Calculated properties

thallium lutetium cadmium telluride Tl₂Lu₂CdTe₅ (P3m1, No. 156) | HSE06 | volume 34.4 Å³ per atom
FeCo2Ni2Al3 (Pn-3m) | r2SCAN | volume 11.7 Å³ per atom
Si (silicon) (I4₁/a, No. 88) | PBE | volume 18.2 Å³ per atom [expt.: Si (Fd-3m): volume 20.02 Å³/atom (298 K, diffraction)]
Li3SbO3 (R-3) | r2SCAN | volume 12.9 Å³ per atom
LiAuF₄ (lithium tetrafluoroaurate) (I4/mcm, No. 140) | r²SCAN+rVV10 | volume 14.5 Å³ per atom [expt.: LiAuF4 (C2/c): volume 12.22 Å³/atom (diffraction)]
Cu2Cr4Te3Se3 (P31m) | r²SCAN+rVV10 | volume 20.0 Å³ per atom
U-Co compound UCo (I2₁3, No. 199) | r2SCAN | volume 15.3 Å³ per atom [expt.: volume 16.05 Å³/atom (diffraction)]
BaGe₂P₂ (I4₁/amd, No. 141) | r2SCAN | volume 25.0 Å³ per atom [expt.: BaGe2P2 (P42mc): volume 24.66 Å³/atom (diffraction)]
K3CdTl12 (Fm-3) | r²SCAN+rVV10 | volume 31.8 Å³ per atom
wurtzite mercuric telluride | r2SCAN | volume 35.5 Å³ per atom [expt.: HgTe (F-43m): volume 34.01 Å³/atom (diffraction)]
Gd-Pt-Sn compound GdPtSn (P6̄2m, No. 189) | r2SCAN | volume 22.0 Å³ per atom
Eu₂TiN₃H (Immm, No. 71) | r2SCAN | volume 12.7 Å³ per atom
MnTa2O6 (P42/mnm) | r2SCAN | volume 11.8 Å³ per atom [expt.: MnTa2O6 (Pbcn): volume 11.71 Å³/atom (diffraction)]
Pb₆SiO₈ (F4̄3m, No. 216) | r2SCAN | volume 20.1 Å³ per atom
C15 ZrZn₂ (Fd3̄m, No. 227) | PBE | volume 16.9 Å³ per atom [expt.: volume 16.86 Å³/atom (diffraction)]
MnHf(BO₃)₂ (R3̄, No. 148) | r²SCAN+U | volume 10.3 Å³ per atom